DFT results

tetragonal lead(IV) fluoride (space group I4/mmm) | r2SCAN+D3(BJ) (remark: doubtful) | cell length c 7.840 Å [expt.: c = 8.064 Å (powder, Guinier-de Wolff X-ray diffraction)]